In experiments on MnPt (P4/mmm), the band gap is 0 eV (metallic, no gap). Within HSE, MnPt [R-3m, rhombohedral] (remark: not the ground state; doubtful) is found to have a calculated VBM–CBM gap of 0.00 eV. When CSi (4H polytype, P63mc) at ambient pressure is measured, the band gap is 3.26 eV. Within r²SCAN, CSi [Imm2, orthorhombic] (at 4 GPa) is found to have a calculated VBM–CBM gap of 0.48 eV. Within GGA-PBEsol, Ca2F2S [P-3m1, trigonal] (+1.5% shear strain between [0001] and [1-100]) is found to have a calculated VBM–CBM gap of 3.57 eV. In the lab, unstrained HgO (Pnma) shows a band gap of 2.19 eV (powder, photoconductivity). Within GW (G0W0 from r²SCAN), montroydite (HgO) (+2% biaxial strain in the (001) plane) is found to have a calculated VBM–CBM gap of 2.67 eV. Within r²SCAN+rVV10, C3GeSi3Sn [Pmm2, orthorhombic] is found to have a calculated VBM–CBM gap of 0.00 eV. CoFe2Ni2Pt [P4mm, tetragonal] was studied in HISS (remark: doubtful: the cell isn't fully relaxed), where its calculated VBM–CBM gap equals 0.00 eV. Bi2OPb4 [I4/mmm, tetragonal] was studied in HSE, where its calculated VBM–CBM gap equals 0.00 eV. O2TeY2 [I4/mmm, tetragonal] (on the lattice of La2O2Te) was studied in HSE, where its calculated VBM–CBM gap equals 1.54 eV. Cd3ZnS2Te2 [P3m1] (at 6 GPa) was studied in HSE, where its calculated VBM–CBM gap equals 1.05 eV. Experiment gives TiO2 (TiO2 (B), C2/m) a band gap of 3.0 eV (n-type). Within HSE, TiO2(B) [C2/m] (+1% uniaxial strain along [010]) is found to have a calculated VBM–CBM gap of 4.33 eV. Within r²SCAN, Cd5MgTe7Zn [Cm, monoclinic] is found to have a calculated VBM–CBM gap of 1.42 eV. In the lab, AsSBr (phase not stated) shows a band gap of 2.5 eV (temperature dependence of conductivity). Within rev-vdW-DF2, AsSBr [P63mc] is found to have a calculated VBM–CBM gap of 1.42 eV.